We ran HSE06 on ordered PbHf<sub>0.5</sub>Ti<sub>0.5</sub>O<sub>3</sub> [P4/mmm] (external pressure of 5 GPa) and found that its calculated smallest direct gap is 2.854 eV.
When rutile magnesium difluoride is calculated with GLLB-SC, the electron effective mass is 0.61 m_e.
We ran PBE on magnesia (MgO) (+1.2% isotropic strain within the (111) plane) and found that its volume is 9.8 Å³/atom. In the lab, unstrained MgO (Fm-3m) shows a volume of 9.34 Å³/atom (diffraction).
When spinel CuCr<sub>4</sub>FeS<sub>8</sub> is calculated with PBEsol, the formation energy is -0.66 eV/atom.
When HfSnO4 [Cmmm] is calculated with PBEsol, the density is 8.122 g/cm³, the mean distance to the nearest neighbour is 2.073 Å, the lattice constant a is 6.774 Å, the lattice constant b is 6.825 Å, the lattice constant c is 3.195 Å and the shortest distance from Sn to another atom is 2.073 Å.
When MoRu<sub>2</sub>Al [Fm-3m] (keeping the MoCo<sub>2</sub>Al lattice) is calculated with PET-OMat-S (machine-learned potential), the bulk modulus is 404 GPa.
When Y4As3F3 [P2/m] is calculated with SevenNet-0 (machine-learned potential), the bulk modulus is 67 GPa.
We ran r²SCAN on TiTaNbSi<sub>6</sub> [P2] and found that its mean distance from the Nb site to its 10 nearest neighbours is 2.693 Å.
We ran MS2 on Ag<sub>2</sub>CuSn [Fm-3m] and found that its density of states within about 0.2 eV of the Fermi level is 0.218 states/eV per atom and its mean Fermi velocity is 12.10 10⁵ m/s.
We ran PBE on scandium orthoaluminate (ScAlO<sub>3</sub>) [Cm] and found that its electron effective mass is 0.68 m_e.
When cesium monoxide (Cs<sub>2</sub>O) [R-3m] (-3% isotropic strain within the (0001) plane) is calculated with PET-OMat-S (machine-learned potential), the volume is 37.6 Å³/atom. When unstrained Cs2O (R-3m) is measured, the volume is 33.10 Å³/atom (diffraction).
We ran PBE+D3(BJ) on ordered In<sub>0.5</sub>Ga<sub>0.5</sub>S<sub>0.5</sub>Se<sub>0.5</sub> [P-6m2] (external pressure of 6 GPa) and found that its lattice constant a is 3.675 Å, its lattice constant c is 15.24 Å, its density is 5.507 g/cm³, its mean distance to the nearest neighbour is 2.462 Å, its shortest distance from Ga to its first shell of neighbours is 2.358 Å and its longest distance from Ga to its first shell of neighbours is 2.402 Å.
We ran r²SCAN on Ru<sub>2</sub>N [R-3m] (strained +5.4% in shear between [0001] and [1-100]) and found that its mean distance to the nearest neighbour is 2.073 Å, its shortest distance from Ru to its first shell of neighbours is 2.073 Å and its longest distance from Ru to its first shell of neighbours is 2.147 Å.
We ran LDA on GaIn<sub>2</sub>AsSb<sub>2</sub> [P3m1] and found that its calculated band gap is 0.00 eV.
When NiZnSn<sub>8</sub> [C222] (+0.75% isotropic strain within the (100) plane) is calculated with PBE, the density of states within about 0.2 eV of the Fermi level is 0.494 states/eV per atom, the energy relative to the unstrained cell is 0.669 meV/atom and the mean in-plane stress, positive in tension is 0.633 GPa.
We ran PBE+D4 on BaBiO<sub>2</sub>Cl [Cmcm] (+2% isotropic strain within the (001) plane) and found that its hole mass (harmonic mean over directions) is 2.801 m_e.